First-principles data

Formula, Space group, System, Method, Result, experiment
1T-RhTe2, -, -, r²SCAN, mean atomic volume 25 Å³ per atom, RhTe2 (Pa-3): volume = 22.27 Å³/atom (diffraction)
HgCd2S2Se, #156, "(11-20) surface, t_film = 6.3 Å", HSE06, computed band gap 2.3 eV, -
Ti2GaAs3, #187, "substitutional Be on the Ga site, 1 in every 4 substituted", GGA-PBE, substitutional energy 0.5 eV, -
HfTiS4, #10, "atomically thin sheet, 1L nanosheet", r2SCAN+D3(BJ), average distance from each atom to its closest neighbor 2.456 Å; thickness between the outermost atoms 2.874 Å; cell parameter a 3.527 Å; unit cell dimension b 6.101 Å, -